According to LDA, a sheet of ScTeCl (+1.2% uniaxial strain in its plane, at right angles to a shortest lattice vector) (remark: without LO-TO splitting) has a top zone-centre optical mode of 454 cm-1. At the PBE+D3(BJ) level, stannous oxide [Pmn2₁] ((010)-plane biaxial strain: -0.5%) shows a longest O bond length in the first coordination shell of 2.168 Å and an ε_zz (z normal to the (010) plane) of 0.220 %. According to r2SCAN, Hf₃ZrO₈ [C222] has a m_e* of 0.65 m_0. According to LDA, SiSn [P3̄m1] has an average Fermi velocity of 4.757 10⁵ m/s. At the PBE level, CsCl-type cesium auride [Pm3̄m] (uniaxial strain ∥ [110]: -2%) (remark: without LO-TO splitting) shows a top zone-centre optical mode of 51 cm-1. At the LDA level, cubic potassium bismuthide shows a VRH shear modulus G of 8.68 GPa, a polycrystalline Young's modulus (Hill) of 22.15 GPa, a single-crystal elastic constant C11 of 20.65 GPa, a single-crystal elastic constant C12 of 14.36 GPa and a single-crystal elastic constant C44 of 16.62 GPa. At the PBEsol level, Ruddlesden-Popper Ba₂RuO₄ (+2% axial strain along [100] at fixed cross-section) shows a density of states N(E) averaged over approximately E_F ± 0.2 eV of 0.599 states/eV per atom, a strain energy E_s of 3.145 meV/atom and a uniaxial stress (+ tensile, − compressive) of 3.707 GPa. According to PBE+D3(BJ), CdI2-type tin(IV) selenide (uniaxial strain ∥ [11̄00]: +1.5%) has a lattice constant a of 3.882 Å, a c of 5.963 Å, a mass density of 5.956 g/cm^3, a mean nearest-neighbor separation of 2.732 Å, a minimum first-shell distance around Sn of 2.732 Å and a longest Sn bond length in the first coordination shell of 2.750 Å. In experiments on unstrained SnSe2 (CdI2 type (C6), P-3m1), a = 3.811 Å. In experiments on unstrained SnSe2 (trigonal, P-3m1), the density is 6.01 g/cm³. According to r2SCAN, Fe₃Co₃O₈ [R3̄m] has a magnetic moment per atom of 0.64 μB per atom. At the MACE-MPA-0+D3(BJ) (machine-learned potential) level, cubic barium tin oxide [Pm3̄m] (initialized in the P4mm phase) shows a Poisson's ratio (Voigt–Reuss–Hill average) of 0.242, a longitudinal sound velocity v_l (polycrystalline) of 6.050 km s⁻¹, a S-wave velocity of the polycrystalline material of 3.530 km s⁻¹ and a Debye temperature from elastic constants of 479.4 K. When it is measured, the Poisson's ratio is 0.22 (ceramic, 298 K, 95% dense, derived from measured E and G), the longitudinal speed of sound is 6150 m/s (cubic, single crystal, 298 K, flux-grown), the transverse speed of sound is 3814 m/s (cubic, ceramic, ultrasonic pulse-echo) and the Debye temperature is 522 K (cubic, ceramic, from elastic constants, about 95% dense, ultrasonic pulse-echo). At the PBE level, lutetium niobate [P2/c] shows a mass density of 7.722 g/cm^3, a mean nearest-neighbor separation of 1.967 Å, a lattice constant a of 5.062 Å, a b-axis lattice constant of 5.391 Å, a c of 5.254 Å and a β angle of the conventional unit cell of 95.45 degrees. According to PBE+U, GdRh₂Pt₂ [Fddd] has a lattice constant a of 5.162 Å, a b-axis lattice constant of 10.34 Å and a c of 14.45 Å. According to PBEsol, Ga4As3P [P-43m] has a cell volume per atom of 22.4 Å³/atom. According to PBEsol, La₃Ni₄Si₄ [Immm] has a cell volume per atom of 17.9 Å³/atom. At the PBEsol level, RbLiS [P6₃/mmc] shows an E_form of -1.17 eV atom⁻¹. According to LDA, B₂NAs [P6̄m2] has an E_form of 0.55 eV atom⁻¹. At the WC level, a 2D sheet of GST124 (remark: doubtful) shows an E_vac − E_VBM of 4.58 eV. At the PET-OMat-S (machine-learned potential) level, MgHgBe₃S₅ [R3m] shows a cell volume per atom of 18.3 Å³/atom. At the rev-vdW-DF2 level, boron nitride [P6̄m2] (uniaxial strain ∥ [112̄0]: +0.5%) shows a cell volume per atom of 8.9 Å³/atom. As measured, unstrained BN (F-43m) has a volume of 5.91 Å³/atom (diffraction). At the PW91 level, HfZrSe₄ [P4̄m2] (remark: doubtful: the gap is so narrow that the bands may be inverted) shows a hole eff. mass (directional harmonic avg.) of 0.259 m_0. At the MACE-MPA-0 (machine-learned potential) level, zinc orthostannate [Fd3̄m] (lattice parameters set to Cd₂SnO₄ values) shows a single-crystal elastic constant C11 of 35.43 GPa, a single-crystal elastic constant C12 of 64.89 GPa and a single-crystal elastic constant C44 of 58.83 GPa. At the PBE level, In3Ga2AlN6 [Cm] (-1% uniaxial strain along [001]) shows a cell volume per atom of 13.6 Å³/atom. At the r2SCAN level, Cd₄SSe₃ [Pmmm] shows a mass density of 6.689 g/cm^3, a mean nearest-neighbor separation of 2.788 Å, a lattice constant a of 3.978 Å, a b-axis lattice constant of 5.632 Å, a c of 7.964 Å and an average of the 6 shortest interatomic distances from the Cd site of 2.815 Å. At the TASK level, HfPtS₄ [P2/m] shows a theoretical energy band gap of 1.06 eV. According to PBE+D4, rhombohedral bismuth(III) selenide has a cell volume per atom of 28.1 Å³/atom. Experiment gives it a volume of 28.38 Å³/atom (diffraction). According to HSE06@PBE, stishovite (SiO2) [P42/mnm] has a theoretical lowest direct bandgap of 7.695 eV. Measurements on it find an optical gap of 8.75 eV (single crystal, 290 K, optical absorption threshold). At the RPBE level, InGaTeSe [Ima2] (remark: doubtful: it includes the strain energy of another functional's geometry) shows an E_form of -0.37 eV atom⁻¹. At the r2SCAN level, Al₄Bi₂AsSb [P4̄2m] shows a mass density of 5.186 g/cm^3, a mean nearest-neighbor separation of 2.595 Å, a lattice constant a of 6.132 Å, a c of 6.152 Å and an average of the 4 shortest interatomic distances from the Bi site of 2.718 Å. According to PBEsol, SrCa [Pmma] has a density of states N(E) averaged over approximately E_F ± 0.2 eV of 1.242 states/eV per atom, an average Fermi velocity of 2.323 10⁵ m/s, a VRH shear modulus G of 8.40 GPa, a polycrystalline Young's modulus (Hill) of 21.18 GPa, a Poisson's ratio (Voigt–Reuss–Hill average) of 0.260 and a longitudinal sound velocity v_l (polycrystalline) of 3.363 km s⁻¹. According to PET-OMat-S (machine-learned potential), manganese dioxide [Fd3̄m] has a cell volume per atom of 11.6 Å³/atom. Experimentally, MnO2 (P42/mnm) has a volume of 9.25 Å³/atom (diffraction). According to PET-OMAD-S (machine-learned potential), TaNb₃P₄ [C2] ((010)-plane biaxial strain: -3%) has a strain energy E_s of 30.13 meV/atom and a direction-averaged in-plane stress σ_ip (positive for tension) of -10.39 GPa. According to MACE-MPA-0 (machine-learned potential), YMn2Ge2C [P4/mmm] has a lowest Γ-point phonon frequency excluding acoustic modes (imaginary reported as negative) of -82.13 cm-1.